[r2SCAN] HgZn3SSe3 [Cm] (remark: without LO-TO splitting): highest zone-center phonon = 295 cm⁻¹
[PBEsol] HgZn3STe3 [Amm2] (remark: without LO-TO splitting): highest zone-center phonon = 277 cm⁻¹
[PBEsol] ScMoFe4 [F-43m] (remark: without LO-TO splitting): highest zone-center phonon = 348 cm⁻¹
[PBEsol] HgHf2Ti [P4/mmm], on the lattice of MgHf2Ti (remark: without LO-TO splitting): highest zone-center phonon = 227 cm⁻¹
[HSE12s] Lu3RhNi2 [P4/mmm], on the lattice of Sc3RhNi2 (remark: without LO-TO splitting): highest zone-center phonon = 184 cm⁻¹
[r2SCAN+D3(BJ)] TlGaSSe [P6_3mc], +1.2% biaxial strain in the (0001) plane (remark: without LO-TO splitting): highest zone-center phonon = 285 cm⁻¹
[PBEsol] Sr2Cr3As2O2 [I-4m2], -3% biaxial strain in the (001) plane (remark: without LO-TO splitting): highest zone-center phonon = 610 cm⁻¹
[PET-OMat-S (machine-learned potential)] Mo2Ge3 [I4/mmm] (remark: without LO-TO splitting): highest zone-center phonon = 211 cm⁻¹
[MACE-MPA-0 (machine-learned potential)] Y2Au3Zn [R-3m] (remark: without LO-TO splitting): highest zone-center phonon = 170 cm⁻¹
[PBEsol] MgSbO3 [R-3], on the lattice of MgBiO3 (remark: without LO-TO splitting): highest zone-center phonon = 544 cm⁻¹
[HISS] K2AgRhH6 [P-3m1] (remark: without LO-TO splitting): highest zone-center phonon = 1891 cm⁻¹
[r2SCAN+rVV10] tungsten disulfide (WS2) [R-3m] (remark: without LO-TO splitting): highest zone-center phonon = 385 cm⁻¹; vs measured: WS2 (P63/mmc): highest zone-centre phonon 438.3 cm⁻¹ (powder, 300 K, infrared reflectance)
[PBEsol] MgCdZnO3 [P3m1], at 5 GPa (remark: without LO-TO splitting): highest zone-center phonon = 628 cm⁻¹
[PET-OMat-S+D3(BJ) (machine-learned potential)] InGa2AlSb4 [I-4] (remark: without LO-TO splitting): highest zone-center phonon = 301 cm⁻¹
[HSE06] XA-type Fe2CoSi (remark: doubtful: the run may have ended in a false, metastable or unconverged electronic or spin state; without LO-TO splitting): highest zone-center phonon = 319 cm⁻¹
[r2SCAN] Zr5TiSn2 [I4/mmm], +1.5% shear strain between [001] and [110] (remark: without LO-TO splitting): highest zone-center phonon = 206 cm⁻¹
[r2SCAN] GaB2P3 [P3m1] (remark: without LO-TO splitting): highest zone-center phonon = 766 cm⁻¹
[HSE06] Li2Ga [Cmcm], -1% uniaxial strain along [010] (remark: without LO-TO splitting): highest zone-center phonon = 416 cm⁻¹
[EAM (force field)] TaPt5 [C2/m], -3% biaxial strain in the (001) plane (remark: without LO-TO splitting): highest zone-center phonon = 165 cm⁻¹
[r2SCAN+D3(BJ)] LiHgBr3 [C2/m], -0.5% biaxial strain in the (001) plane (remark: without LO-TO splitting): highest zone-center phonon = 282 cm⁻¹
[r2SCAN] Y2BiO2 [I4/mmm], -2.4% biaxial strain in the (100) plane (remark: without LO-TO splitting): highest zone-center phonon = 547 cm⁻¹
[EAM (force field)] γ-TiCu [P4/nmm], +4.5% shear strain between [100] and [001] (remark: without LO-TO splitting): highest zone-center phonon = 281 cm⁻¹
[r2SCAN] NiAl2 [Cmmm] (remark: without LO-TO splitting): highest zone-center phonon = 416 cm⁻¹
[r2SCAN] Mo3Co [Pm-3n] (remark: doubtful; without LO-TO splitting): highest zone-center phonon = 286 cm⁻¹